Within r2SCAN+D3(BJ), rhombohedral CaAgTeCl in R-3m (remark: without LO-TO splitting) is found to have a top zone-centre optical mode of 225 1/cm.
Within r2SCAN meta-GGA, monoclinic NaInSe₂ in C2 is found to have an average of the 2 shortest interatomic distances from the Se site of 2.612 angstrom.
Within rev-vdW-DF2, orthorhombic LaInGaAl₂ in Cmcm is found to have a volume per atom of 22.3 Å³/atom.
Within HSE06 hybrid DFT, PtN2 in Pa-3 (+2.4% biaxial strain in the (001) plane, other dimensions held) is found to have a calculated band-gap energy of 1.83 eV.
Within PET-OMAD-S+D3(BJ) (machine-learned potential), t-zirconium oxide is found to have a volume per atom of 10.9 Å³/atom. In experiments on it, the volume is 11.16 Å³/atom (diffraction).
orthorhombic Ba₂Au₂SnSbGe₄ in Amm2 was studied in r2SCAN+rVV10, where its E_form equals -0.50 eV/atom.
rhombohedral ZnAlBiS in R3m was studied in DFT (PBEsol) (remark: without LO-TO splitting), where its top zone-centre optical mode equals 399 1/cm.
tetragonal TaAgGa₂ in P4/mmm was studied in r2SCAN meta-GGA, where its mass per unit volume equals 11.07 g/cm^3, its average nearest-neighbour interatomic distance equals 2.796 angstrom, its a-axis length equals 4.124 angstrom, its c equals 3.777 angstrom and its average of the 12 shortest interatomic distances from the Ta site equals 2.836 angstrom.
Within HSE06 hybrid DFT, tetragonal CdIn₂GeN₄ in I-42m is found to have a calculated direct gap E_g,dir of 1.159 eV.
Within WC, tetragonal TbSF in P4/nmm is found to have an electronic density of states near the Fermi level (within about 0.2 eV) of 4.731 states/eV per atom, a degree of spin polarisation around E_F of -100 % and a largest local spin magnetic moment μ_spin of 5.894 μB.
RuC2 in Immm was studied in r2SCAN meta-GGA, where its E_form equals 0.83 eV/atom.
tetragonal Zr₂AgIn in P4/mmm was studied in HISS, where its calculated band-gap energy equals 0.00 eV.
MnRe3Ga4Si4 in I4mm (+1.5% uniaxial strain along [110]) was studied in r2SCAN meta-GGA, where its lowest optical phonon frequency at Γ (imaginary shown as negative) equals 104.2 1/cm.
Within r2SCANh, rhombohedral GaInS₂ in R3m is found to have a calculated direct gap E_g,dir of 1.929 eV.
Si5C3Ge2 in I-4m2 was studied in r2SCAN-L, where its E_form equals 0.21 eV/atom.
tetragonal Ni₄InAl₃ in P4/mmm was studied in TPSS, where its electronic density of states near the Fermi level (within about 0.2 eV) equals 0.416 states/eV per atom.
Within DFT (PBEsol), rhombohedral ZnSc₂O in R3m (lattice fixed to that of MgSc₂O) is found to have a lowest optical phonon frequency at Γ (imaginary shown as negative) of 76.77 1/cm.
LiScCuAl in F-43m was studied in HSE06 hybrid DFT, where its G_VRH equals 67.08 GPa, its isotropic Young's modulus in the Voigt–Reuss–Hill (VRH) scheme equals 157.8 GPa, its c11 equals 143.7 GPa, its c12 equals 50.12 GPa, its c44 equals 85.42 GPa and its Poisson's ratio ν_H in the Hill approximation equals 0.176.
SrCdF4 in I41/a was studied in PET-MAD-S 1.6+D3(BJ) (machine-learned potential) (remark: doubtful), where its E_form equals -3.40 eV/atom.
RbVCl6 in R-3 was studied in r2SCAN meta-GGA, where its E_form equals -1.49 eV/atom.
Within HISS, orthorhombic Y₂Ru₂Ga in Immm is found to have a lowest optical phonon frequency at Γ (imaginary shown as negative) of 102.6 1/cm.
Within HISS, trigonal Ir₂Ni in P-3m1 is found to have a magnetization M of 0.37 μ_B/atom.
MgZn4SeTe4 in Imm2 (+2.4% uniaxial strain along [001]) was studied in HSE06 hybrid DFT, where its calculated direct gap E_g,dir equals 2.167 eV.
Within r2SCAN meta-GGA, tetragonal Ru₂PtNi in P4mm is found to have an a-axis length of 2.678 angstrom, a c of 7.391 angstrom, a mass per unit volume of 14.28 g/cm^3 and an average nearest-neighbour interatomic distance of 2.603 angstrom.
Within r2SCAN meta-GGA, trigonal B₃P₂Sb in P3m1 (biaxial ε_∥ = +1%, (0001) plane) (remark: without LO-TO splitting) is found to have a top zone-centre optical mode of 793 1/cm.
CsKC8N6 in Cm was studied in DFT (PBEsol) (remark: doubtful), where its electron effective mass m* equals 3.94 m0.
tetragonal Al₃InTe₄ in I-42m was studied in r2SCAN meta-GGA (remark: doubtful: the cell and its end members may not have kept one structure), where its enthalpy of mixing ΔH_mix from the I4/mcm end members InTe and AlTe equals 103.9 meV/atom.
Within DFT (PBEsol), tetragonal Mo₄Cu in I4/m (lattice fixed to that of Mo₄Ag) is found to have a c-axis resistivity–mean free path product of 7.591 10⁻¹⁶ Ω m².
monoclinic In₂Al₂N₃P in C2 was studied in AM05, where its calculated direct gap E_g,dir equals 0.457 eV.
Within HSE06 hybrid DFT, cubic FeMo₂Mn in F-43m is found to have a calculated band-gap energy of 0.00 eV.
monoclinic Ac₂NSeI in C2/m was studied in r2SCAN meta-GGA, where its E_form equals -1.98 eV/atom.
Within MACE-MPA-0 (machine-learned potential), monoclinic CsAgLi₂Sn₂S₄ in Cm is found to have an E_form of -0.71 eV/atom.